Simulation summary

* BiSb$_{3}$Se$_{3}$Te$_{3}$, ultrathin sheet, +3% uniaxial strain in its plane, at right angles to a shortest lattice vector: LDA (remark: doubtful) ionization potential 5.73 eV
* GaS, ultrathin sheet, +1.5% biaxial strain in its plane: PBEsol E$_{strain}$ 3.572 meV/atom, avg. in-plane σ$_{2D}$ (tension > 0) 1.380 N/m
* LiAlS2 in P3m1, -3% biaxial strain in the (0001) plane: r2SCAN calculated E$_{gap}$ 2.35 eV
* ordered WSe$_{0.25}$S$_{1.75}$ in No. 160, +1% biaxial strain in the (0001) plane, other dimensions held: LDA calculated E$_{g}$ (direct) 1.667 eV
* WC-type NbN: PBE volume 10.9 Å^3/atom [lab value: volume 10.44 Å³/atom (diffraction)]
* Fe3CoPdNi in Amm2: PBEsol volume 11.6 Å^3/atom
* ordered W$_{0.5}$Mo$_{0.5}$N in No. 156, -0.75% biaxial strain in the (0001) plane: PBE volume 10.1 Å^3/atom
* NiCo$_{5}$Ti$_{4}$ in No. 123, +0.8% uniaxial strain along [100]: PBE calculated E$_{gap}$ 0.00 eV
* SnMgN$_{2}$ in No. 166: revTPSS calculated E$_{gap}$ 0.00 eV [lab value: SnMgN2 (alloy, Fm-3m): band gap 2.3 eV]
* Pt$_{3}$PdSiGe$_{3}$ in No. 6, -1.6% biaxial strain in the (010) plane: PBE electronic DOS in a window of about ±0.2 eV centered on the Fermi energy 0.264 states/eV per atom, E$_{strain}$ 5.043 meV/atom, avg. in-plane stress (+ = tension) -3.041 GPa
* GeSi3 in Pmc21, +4.5% shear strain between [001] and [100]: PET-MAD-S 1.6 (machine-learned potential) E$_{strain}$ 5.503 meV/atom, shear stress σ$_{s}$ 1.961 GPa
* CrWAs$_{2}$Cl$_{2}$ in No. 187: LDA magnetic moment per atom 0.04 μB per atom
* InSe, ultrathin sheet, +1.2% uniaxial strain in its plane, at right angles to a shortest lattice vector: PET-OMAD-S (machine-learned potential) E$_{strain}$ 0.722 meV/atom, uniaxial stress as force per unit width (positive for tension) 0.543 N/m
* ordered Ta$_{0.5}$Nb$_{0.5}$P in No. 174: LDA (remark: doubtful: it includes the strain energy of another functional's geometry) heat of formation -0.44 eV per atom
* SiO$_{2}$ in No. 19, -0.75% biaxial strain in the (100) plane: PBE volume 15.0 Å^3/atom [lab value: unstrained SiO2 (P212121): volume 15.57 Å³/atom (diffraction)]
* MnFeCo in Fmm2: RPBE electronic DOS in a window of about ±0.4 eV centered on the Fermi energy 1.299 states/eV per atom, maximum atom-resolved spin moment 2.022 Bohr magnetons
* RbPbInP2 in P-4m2: PBEsol heat of formation -0.04 eV per atom
* Nb$_{2}$TaK$_{3}$O$_{9}$ in No. 65: MACE-MPA-0 (machine-learned potential) (remark: without LO-TO splitting) highest Γ-point phonon frequency 825 cm-1
* ordered PbS$_{0.5}$Se$_{0.5}$ in No. 166: LDA calculated E$_{g}$ (direct) 0.339 eV [lab value: PbS0.5Se0.5 (alloy, Fm-3m): band gap 0.33 eV (300 K)]
* Sr3Hg3As2P in P-6: PBE electronic DOS in a window of about ±0.2 eV centered on the Fermi energy 0.380 states/eV per atom
* gamma-MoC in No. 187: PBEsol volume 10.1 Å^3/atom
* ordered Mg$_{0.5}$Cd$_{0.5}$ in No. 221: PBEsol+U volume 20.6 Å^3/atom [lab value: Mg0.5Cd0.5 (Pmma): volume 21.31 Å³/atom (diffraction)]
* Ti$_{2}$ZrBa$_{3}$O$_{9}$ in No. 123, +3% biaxial strain in the (100) plane: SevenNet-0 (machine-learned potential) E$_{strain}$ 22.19 meV/atom, avg. in-plane stress (+ = tension) 8.052 GPa
* GeC in No. 216, on the lattice of SiC: GW (G0W0@PBE) calculated E$_{gap}$ 2.26 eV